{"compound": "Ba4Nb2O9", "space_group": "P63/m", "system": "interstitial N", "method": "DFT (r2SCAN)", "remark": "with one O atom pushed out of its site", "binding energy of a single interstitial N atom [eV]": -2.93, "relaxation volume of one N interstitial [Å³]": 4.8}
{"compound": "orthorhombic YZr₄N₅", "space_group": "Immm", "system": "(010) surface plane", "method": "DFT (r2SCAN)", "surface formation energy [J/m^2]": 1.45}
{"compound": "orthorhombic SmIr₂B₂", "space_group": "Fddd", "method": "DFT (r2SCAN)", "bulk modulus [GPa]": 207}
{"compound": "monoclinic Si₆O₁₁(C₄H₁₀N₂)(OH)₂", "space_group": "C2/c", "system": "(101) surface plane", "method": "DFT (r2SCAN)", "surface formation energy [J/m^2]": 1.22}
{"compound": "Ba3Mn2S6", "space_group": "I4/mmm", "method": "DFT (r2SCAN)", "particle elongation (Gibbs–Wulff construction)": 1, "flatness of the equilibrium crystal habit": 1.27, "area fraction of the dominant facet family in the Wulff shape [%]": 33, "weighted surface energy γ̄ (Wulff shape) [J/m^2]": 0.407, "5 nm particle formation energy [eV atom⁻¹]": -1.665, "equilibrium crystal shape (ECS) sphericity Ψ": 0.92}
{"compound": "Zr6In2N", "space_group": "Fm-3m", "system": "interstitial N", "method": "DFT (r2SCAN)", "binding energy of a single interstitial N atom [eV]": 4.59, "relaxation volume of one N interstitial [Å³]": 1.2, "change in the cell's net magnetic moment due to a single nitrogen interstitial [μ_B]": -5.91}
{"compound": "rhombohedral MgHfO₃", "space_group": "R3c", "method": "r2SCAN (on a learned potential's structures, which DFT didn't relax again where its forces were small, with any size correction from that potential's own relaxations)", "diffusion barrier of interstitial copper along the most favourable path [eV]": 1.597}
{"compound": "orthorhombic AgZnGaTe₃", "space_group": "C222", "method": "r2SCAN+rVV10", "bulk modulus [GPa]": 50}
{"compound": "orthorhombic MgTiN₂", "space_group": "Pnma", "system": "elements: metals", "method": "DFT (r2SCAN)", "formation energy of the most stable exchange antisite pair [eV]": 0.42}
{"compound": "orthorhombic ZrMoN₂", "space_group": "Pnma", "method": "DFT (r2SCAN)", "E_surf for the lowest-energy termination of the most easily formed face [J/m^2]": 1.80, "WF of the most easily formed facet in its most stable termination [eV]": 2.84}
{"compound": "monoclinic La₁₂Bi₃PaO₂₈", "space_group": "C2/m", "method": "r2SCANh", "calculated VBM–CBM gap [eV]": 2.96}
{"compound": "monoclinic Ca₇MgGe₁₆O₄₀", "space_group": "Cm", "method": "r2SCANh", "calculated VBM–CBM gap [eV]": 4.69}
{"compound": "cubic Co₁₆InSi₁₅", "space_group": "Fm-3m", "method": "DFT (r2SCAN)", "G [GPa]": 82, "Young's modulus (Y) [GPa]": 218}
{"compound": "6H-SiC", "space_group": "P63mc", "method": "G0W0 with the Wannier-Mott model (from r2SCAN)", "remark": "with the binding by the Wannier-Mott model", "lowest direct excitonic transition energy from G₀W₀ and the Bethe–Salpeter equation [eV]": 4.37}
{"compound": "6R-TaS₂", "method": "r2SCAN+rVV10", "mean atomic volume [Å3/atom]": 19.4, "experiment": "TaS2 (Fmm2): volume = 35.06 Å³/atom (diffraction)"}
{"compound": "monoclinic K₃MoCl₆", "space_group": "P2₁/c", "system": "(010) surface plane", "method": "r2SCAN+U+rVV10", "surface formation energy [J/m^2]": 0.31}